We ran DFT (LDA) on PbIn2Cl2Br2 (space group C2/m, monoclinic) (+2.4% biaxial strain in the (001) plane, other dimensions held) and found that its average electron effective mass is 0.60 m₀.
We ran DFT-PBEsol on tetragonal SiS2 (space group I-42d) and found that its cell volume per atom is 21.7 Å³/atom. Experimentally, it has a volume of 21.34 Å³/atom (diffraction).
When Fe3Mn (space group P2/m, monoclinic) is calculated with DFT-PBEsol, the shortest interatomic distance involving Fe is 2.389 Å.
We ran MACE-MPA-0 (machine-learned potential) on Ta2La3N5O2 (space group I4/mmm, tetragonal) and found that its Voigt–Reuss–Hill shear modulus is 83.85 GPa, its aggregate Young's modulus Y (VRH) is 218.1 GPa, its elastic stiffness constant C11 is 319.4 GPa, its elastic stiffness constant C12 is 110.8 GPa, its elastic stiffness constant C13 is 123.6 GPa and its elastic stiffness constant C33 is 288.0 GPa.
We ran DFT-PBEsol on Na8Mo2N4SO3 (space group P1) (remark: doubtful) and found that its direction-averaged hole mass mh (harmonic mean) is 6.770 m₀.
We ran DFT (r2SCAN) on AlCo8 (space group I4/mmm, tetragonal) (remark: doubtful: it includes the strain energy of another functional's geometry) and found that its E_f is -0.09 eV/atom.
We ran DFT-PBEsol on Ni4Co4Mn (space group I4/mmm, tetragonal) and found that its polycrystalline transverse sound velocity is 3.300 km/s and its Debye temperature ΘD from the average sound velocity is 499.0 K.
We ran DFT-PBEsol on AuCaO2 (space group Cmmm, orthorhombic) (remark: without LO-TO splitting) and found that its top zone-centre optical mode is 512 1/cm.
We ran DFT-PBEsol on BiMgRbCl6 (space group P312, trigonal) (at 3 GPa) and found that its strong optical absorption onset E_onset at 10 μm⁻¹ is 4.063 eV, its spectral reflectance at 589 nm is 12.37 %, its 589 nm refractive index is 2.085, its optical constant k at λ = 589 nm is 0.000, its 193 nm refractive index is 1.406 and its optical constant k at λ = 193 nm is 0.733.
When hexagonal NiSrO3 (space group P6_3/mmc, hexagonal) is calculated with revM06, the calculated smallest direct gap is 5.165 eV and the median photon energy hν for optical transitions is 7.724 eV.
We ran vdW-DF3-opt1 on SnSeTe (space group I2_12_12_1, orthorhombic) (remark: doubtful: it relaxed to a cell whose proportions differ from the given one's by over 8%) and found that its calculated electronic band gap is 0.45 eV.
When InMg7 (space group P-6m2, hexagonal) is calculated with MACE-MPA-0 (machine-learned potential) (remark: without LO-TO splitting), the top zone-centre optical mode is 218 1/cm.